First-principles data

NbS2I2, sheet | DFT (LDA) | conduction band minimum below the vacuum level 4.3 eV
HfZr3S8 (P1) | HSE06@PBE | calculated largest energy gap near the Fermi level 1.895 eV | calculated occupied-unoccupied gap 1.895 eV
Ga2TeSe (P3m1) | r²SCAN+D3(BJ) | electron band mass 0.12 m0
TaNb3N4 (P-6m2), V(Nb)^{0} (site 2 of 2), pure-element reservoirs, 32-atom supercell | DFT-PBE (remark: doubtful: it includes the strain energy of another functional's geometry) | E_form 2.2 eV
GeSiN2O (Cc), H(O), 1 out of 6 | DFT-PBEsol (remark: doubtful) | ΔE_sub 5.0 eV
CoB (Pnma) | DFT-PBEsol | volume 8 Å³/atom; vs experimental value: volume 7.86 Å³/atom (diffraction)
HfZr2Ni3Sn3 (Imm2) | SevenNet-0 (machine-learned potential) | volume 19 Å³/atom
GeSi2N4 (Pm), Ga(Ge) (site 1 of 2), 1 out of 4 | SevenNet-0 (machine-learned potential) | ΔE_sub 0.6 eV
Mo3WTe8, sheet | Stillinger-Weber (force field) (remark: doubtful: the cell and its end members may not have kept one structure) | mixing energy relative to isostructural MoTe2 and WTe2 sheets 0.001 meV per atom
Na3WMo2O6 (C2/m) | DFT-PBE | enthalpy of formation -1.6 eV/atom
C3Si5 (R3m) | DFT-PBE | unit cell dimension a 3.153 Å | unit cell dimension c 34.71 Å | mass density 2.941 g cm⁻³ | nearest-neighbor distance averaged over all atoms 1.891 Å | shortest interatomic distance d_min 1.623 Å
PbBrI (P3m1), sheet, 4 ML | rev-vdW-DF2 (remark: doubtful) | ionisation energy 7.0 eV
TiW2 (Fmmm), (100) surface plane, thickness t = 6.3 Å | DFT-PBEsol | nearest-neighbor distance averaged over all atoms 2.599 Å | geometric slab thickness excluding atomic radii 4.811 Å | shortest interatomic distance d_min 2.574 Å
Sc2InGaO6 (R3), Sc(i)^{0}, pure-element reservoirs, 40-atom supercell | DFT-PBE (remark: doubtful: it includes the strain energy of another functional's geometry) | E_form 1.9 eV
spinel Na2MoO4 | DFT-r2SCAN | ε(0) 6; vs experimental value: static permittivity 4.1 (ceramic, microwave, 13.394 GHz)
Co2FeAl (P4/mmm), (110) surface plane, thickness t = 6.1 Å | DFT-PBEsol | total magnetic moment per atom 1.3 μB/atom